| Crystal | Symmetry | Case | Theory | Remark | Result | experimental value |
|---|---|---|---|---|---|---|
| tin sesquisulfide | P-3m1, no. 164 | lattice parameters set to Sn2Se3 values | DFT-LDA | - | average DOS within approximately ±0.2 eV of the Fermi level 0.354 states/eV per atom | - |
| Sc2S | P-3m1, no. 164 | - | DFT (PBEsol) | - | average volume per atom 20.0 Å^3/atom | - |
| Sr2LaFeO6 | Fm-3m, no. 225 | - | MACE-MPA-0 (machine-learned potential) | not the ground state | average volume per atom 14.5 Å^3/atom | - |
| PdAuIn2 | Fm-3m | - | OFR2 | - | average DOS within approximately ±0.2 eV of the Fermi level 0.250 states/eV per atom; average vF 11.35 10⁵ m/s | - |
| Ba2Zn3Sn | Pmm2, no. 25 | - | PBEsol+D3(BJ) | - | average volume per atom 27.5 Å^3/atom | - |
| MgCdSn2P2As2 | P1 | - | r2SCAN meta-GGA | - | harmonic average of the effective mass of holes over crystal directions 0.188 m₀; ω_max(Γ) of the simulation cell 353.4 cm^-1; mixing energy relative to MgSnPAs and CdSnPAs in the Cc structure -0.371 meV atom⁻¹ | - |
| Ca2AgGa | Fm-3m, no. 225 | - | HSE06 hybrid DFT | - | calculated electronic band gap 0.00 eV | - |
| Fr2ScInI6 | Fm-3m, no. 225 | - | PET-MAD-S 1.6 (machine-learned potential) | - | average volume per atom 47.3 Å^3/atom | - |
| ScTlSnBr6 | P312, no. 149 | +1.5% uniaxial strain parallel to [1-100] | r2SCAN meta-GGA | without LO-TO splitting | top zone-centre optical mode 226 cm^-1 | - |
| LaRh2Si2P | I4/mmm, no. 139 | - | MACE-MPA-0 (machine-learned potential) | - | formation energy -0.95 eV atom⁻¹ | - |
| SrCaAuAs | F-43m, no. 216 | - | PET-OMAD-S (machine-learned potential) | - | average volume per atom 24.7 Å^3/atom | - |
| ZrPd5 | Cmmm, no. 65 | - | DFT (PBEsol) | - | B0 194 GPa | - |
| Mo2CSi | Pmm2, no. 25 | - | DFT-LDA | - | formation energy -0.07 eV atom⁻¹ | - |
| CrAlH6 | R-3, no. 148 | - | r2SCAN meta-GGA | - | harmonic average of the effective mass of holes over crystal directions 0.663 m₀; maximum spin magnetic moment on a single atom 2.358 μ_B | - |
| α-AgGaO2 | R-3m | +1% uniaxial strain along [11-20] | DFT (PBEsol) | without LO-TO splitting | top zone-centre optical mode 651 cm^-1 | unstrained AgGaO2 (3-layer polytype, R-3m): highest zone-centre phonon = 674 cm⁻¹ (powder, Raman) |
| LaSn2 | P-3m1, no. 164 | lattice parameters set to SrSn2 values | LDA (VWN) | - | average DOS within approximately ±0.2 eV of the Fermi level 1.116 states/eV per atom; average vF 4.072 10⁵ m/s | - |
| Mn5Ge | Cmmm, no. 65 | - | DFT (PBEsol) | doubtful | net spin moment 0.52 μB/atom | - |
| BaPtZn2Si | I4mm, no. 107 | - | DFT (PBEsol) | - | elastic tensor component C33 128.0 GPa; elastic tensor component C44 40.01 GPa; Drude ħω_p (rms average over x, y and z) 4.518 eV; ħω_p,ab 4.272 eV; Drude ħω_p (c-axis component) 4.973 eV; bulk resistivity × MFP, directional mean 16.71 10⁻¹⁶ Ω m² | - |
| hcp Ag | P63/mmc | - | mBEEF | - | average DOS within approximately ±0.4 eV of the Fermi level 0.276 states/eV per atom | - |
| Y2C | P63/mmc | - | optPBE-vdW | - | formation energy -0.38 eV atom⁻¹ | - |
| NiAl | Pmmn | - | r2SCAN meta-GGA | without LO-TO splitting | top zone-centre optical mode 391 cm^-1 | - |
| HfNb2Au9 | P-3m1 | - | HSE06 hybrid DFT | doubtful: a missing or small moment may come from starting with too little spin, or none; without LO-TO splitting | top zone-centre optical mode 141 cm^-1 | - |
| LiSrCuF6 | P312 | +2.25% uniaxial strain along [1-100] | HSE06 hybrid DFT | - | strain averaged over the two transverse directions -0.742 % | - |
| BaCaAu2P2 | P-3m1, no. 164 | - | r2SCAN meta-GGA | - | formation energy -1.03 eV atom⁻¹ | - |